Simulation summary

We ran LDA on Ba1 O6 Sr1 Zr2 (Fm-3m) (-1.6% biaxial strain in the (001) plane) and found that its calculated density is 6.096 g cm⁻³, its mean nearest-neighbor separation is 2.208 Å, its minimum first-shell distance around Ba is 2.871 Å, its longest Ba bond length in the first coordination shell is 2.906 Å and its out-of-plane strain ε⊥ for the (001) orientation is 0.787 %.
When orthorhombic perovskite MgTiO3 (Pnma) is calculated with PBE, the calculated density is 3.955 g cm⁻³, the mean nearest-neighbor separation is 1.985 Å, the unit-cell edge length a is 5.311 Å, the b-axis length is 7.468 Å, the unit-cell edge length c is 5.088 Å and the closest interatomic contact involving titanium is 1.958 Å. In the lab, MgTiO3 (R-3) shows a density of 4 g/cm³.
When Pd1 Pt1 Se4 (P21/c) is calculated with rev-vdW-DF2, the calculated density is 7.668 g cm⁻³, the mean nearest-neighbor separation is 2.447 Å, the unit-cell edge length a is 7.808 Å, the b-axis length is 5.785 Å, the unit-cell edge length c is 5.921 Å and the lattice angle β of the conventional cell is 91.13 °.
When HfC (R3m) is calculated with PBEsol, the calculated density is 10.22 g cm⁻³, the mean nearest-neighbor separation is 2.151 Å, the unit-cell edge length a is 3.581 Å, the unit-cell edge length c is 58.51 Å and the Hf-site bond length averaged over the 4 nearest neighbours is 2.160 Å. As measured, HfC (cubic, Fm-3m) has a density of 12.76 g/cm³ (theoretical (fully dense)).
We ran PBE on Al3 Ga1 In2 N6 (P31c) and found that its calculated density is 5.124 g cm⁻³, its mean nearest-neighbor separation is 1.954 Å, its unit-cell edge length a is 5.691 Å and its unit-cell edge length c is 10.73 Å.
We ran rev-vdW-DF2 on In2PI (P-6m2) and found that its calculated density is 4.234 g cm⁻³, its mean nearest-neighbor separation is 2.820 Å, its unit-cell edge length a is 4.213 Å, its unit-cell edge length c is 19.78 Å and its I-site bond length averaged over the 3 nearest neighbours is 3.138 Å.
We ran PBE on Ru2Co3Ni3 (P4mm) and found that its calculated density is 9.807 g cm⁻³, its mean nearest-neighbor separation is 2.537 Å, its unit-cell edge length a is 3.603 Å, its unit-cell edge length c is 7.238 Å and its Ru-site bond length averaged over the 12 nearest neighbours is 2.552 Å.
When Ba3 Hf1 Nb2 O9 (P4/mmm) is calculated with r²SCAN, the calculated density is 7.279 g cm⁻³, the mean nearest-neighbor separation is 2.224 Å, the unit-cell edge length a is 4.115 Å, the unit-cell edge length c is 12.40 Å and the Nb-site bond length averaged over the 5 nearest neighbours is 2.053 Å.
When SrYCoO4 (Cmmm) (Amm2 order with 67% unlike pairs) is calculated with PBEsol, the calculated density is 6.089 g cm⁻³, the mean nearest-neighbor separation is 2.016 Å, the unit-cell edge length a is 5.270 Å, the b-axis length is 11.79 Å and the unit-cell edge length c is 5.258 Å.
When GaAlNP (Pmm2) is calculated with r²SCAN, the calculated density is 3.889 g cm⁻³, the mean nearest-neighbor separation is 2.066 Å, the unit-cell edge length a is 3.487 Å, the b-axis length is 3.537 Å, the unit-cell edge length c is 4.906 Å and the P-site bond length averaged over the 6 nearest neighbours is 2.670 Å.
We ran PBEsol on Pb1 S1 Se1 Zn1 (P3m1) and found that its calculated density is 5.914 g cm⁻³, its mean nearest-neighbor separation is 2.506 Å, its unit-cell edge length a is 3.902 Å, its unit-cell edge length c is 8.167 Å and its Pb-site bond length averaged over the 4 nearest neighbours is 2.937 Å.
We ran PBE on bcc Sn (Im-3m) (at 0.5 GPa) and found that its calculated density is 7.194 g cm⁻³, its mean nearest-neighbor separation is 3.290 Å and its closest interatomic contact involving tin is 3.290 Å. In experiments on Sn (body-centred tetragonal, I41/amd) at ambient pressure, the density is 7.28 g/cm³.
When Pd1 Pt1 V6 (Pm-3) (+1.5% biaxial strain in the (001) plane) is calculated with PBEsol, the calculated density is 9.210 g cm⁻³, the mean nearest-neighbor separation is 2.443 Å, the minimum first-shell distance around Pd is 2.651 Å, the longest Pd bond length in the first coordination shell is 2.694 Å and the out-of-plane strain ε⊥ for the (001) orientation is -0.985 %.
When Ge4 Si1 Sn2 Zr1 (Cm) (Cm order with 0% unlike pairs) is calculated with r²SCAN, the calculated density is 5.336 g cm⁻³, the mean nearest-neighbor separation is 2.520 Å, the unit-cell edge length a is 13.24 Å, the b-axis length is 8.405 Å, the unit-cell edge length c is 9.687 Å and the lattice angle β of the conventional cell is 131.7 °.
When HfTa2O6 (P-3m1) is calculated with PBEsol, the calculated density is 11.52 g cm⁻³, the mean nearest-neighbor separation is 2.125 Å, the unit-cell edge length a is 3.590 Å, the unit-cell edge length c is 8.217 Å and the Ta-site bond length averaged over the 8 nearest neighbours is 2.145 Å.
When Se1 Zn1 (P63/mmc) is calculated with LDA, the calculated density is 6.727 g cm⁻³, the mean nearest-neighbor separation is 2.612 Å, the unit-cell edge length a is 3.705 Å, the unit-cell edge length c is 5.995 Å and the closest interatomic contact involving zinc is 2.612 Å. Measurements on Se1 Zn1 (F-43m) find a density of 5.27 g/cm³ (300 K).
We ran PBE on Al2 Ga1 N1 P2 (P3m1) and found that its calculated density is 3.193 g cm⁻³, its mean nearest-neighbor separation is 2.171 Å, its unit-cell edge length a is 3.635 Å, its unit-cell edge length c is 9.075 Å and its P-site bond length averaged over the 4 nearest neighbours is 2.314 Å.
We ran PBEsol on Bi1 O3 Sc1 (R3m) (at 5 GPa) and found that its calculated density is 7.324 g cm⁻³, its mean nearest-neighbor separation is 2.027 Å and its closest interatomic contact involving bismuth is 2.168 Å.
We ran PBEsol on K1 O3 Sb1 (Pm-3m) (at 2 GPa) and found that its calculated density is 5.575 g cm⁻³, its mean nearest-neighbor separation is 2.145 Å and its Sb-site bond length averaged over the 6 nearest neighbours is 1.981 Å.
We ran PBE+D3(BJ) on Bi1 Cd2 Cl1 (R3m) and found that its calculated density is 5.690 g cm⁻³, its mean nearest-neighbor separation is 2.829 Å, its unit-cell edge length a is 4.866 Å and its Bi-site bond length averaged over the 4 nearest neighbours is 2.812 Å.
We ran PBE+D3(BJ) on Al4 S1 Se2 Te1 (P3m1) and found that its calculated density is 3.515 g cm⁻³, its mean nearest-neighbor separation is 2.471 Å, its unit-cell edge length a is 3.770 Å, its unit-cell edge length c is 16.33 Å and its Al-site bond length averaged over the 4 nearest neighbours is 2.498 Å.
We ran PBEsol on C1 Si2 (Cm) and found that its calculated density is 2.832 g cm⁻³, its mean nearest-neighbor separation is 1.860 Å, its unit-cell edge length a is 5.729 Å, its b-axis length is 9.962 Å, its unit-cell edge length c is 5.897 Å and its lattice angle β of the conventional cell is 108.2 °.
When Co1 Ru2 (Fm-3m) is calculated with PBEsol, the calculated density is 10.24 g cm⁻³, the mean nearest-neighbor separation is 2.395 Å, the unit-cell edge length a is 5.532 Å and the Ru-site bond length averaged over the 4 nearest neighbours is 2.395 Å.
We ran PBE on BaCr2As2 (I4/mmm) (remark: not the ground state) and found that its calculated density is 5.904 g cm⁻³, its mean nearest-neighbor separation is 2.659 Å, its unit-cell edge length a is 4.114 Å, its unit-cell edge length c is 13.00 Å and its Cr-site bond length averaged over the 4 nearest neighbours is 2.453 Å. When it is measured, a = 3.95, c = 13.605 Å (ThCr2Si2 type tetragonal, 2 K, powder neutron diffraction).